[DFT-PBEsol] Si2CGe in P3m1: density of states within about 0.4 eV of the Fermi energy = 0.188 states/eV per atom
[hybrid DFT (HSE06)] TiSnSe4, 2D slab (remark: doubtful: this k-mesh is coarse for a metal): workfunction = 5.9 eV
[DFT-PBE] YSc2Al2N5 in R3m: mh* (harmonic average over directions) = 0.437 m₀
[MACE-MPA-0 (machine-learned potential)] CsTe2O6 in Fd-3m: E_f = -1.4 eV atom⁻¹
[DFT-PBE] V2Ti2CN3 in Pmm2: average volume per atom = 9 Å³ per atom
[r2SCAN+D3(BJ)] ordered GaAs0.4Sb0.6 in R3m: calculated band gap Eg = 0.0 eV
[DFT-PBEsol] rock-salt InTe, under 1 GPa pressure: a = 6.121 Å, crystal density = 7.022 g/cm^3, average distance from each atom to its closest neighbor = 3.060 Å, shortest In–neighbor distance in the first coordination shell = 3.060 Å, largest In–ligand distance in the first coordination shell = 3.060 Å, volumetric strain = -1.945 % [observed: InTe (Fm-3m) at ambient pressure: a = 6.177 Å (298 K); InTe (I4/mcm) at ambient pressure: density 6.29 g/cm³ (298 K)]
[PW91] BaB2ZrO6 in R-3, -1% (0001) biaxial strain: me* = 1.61 m₀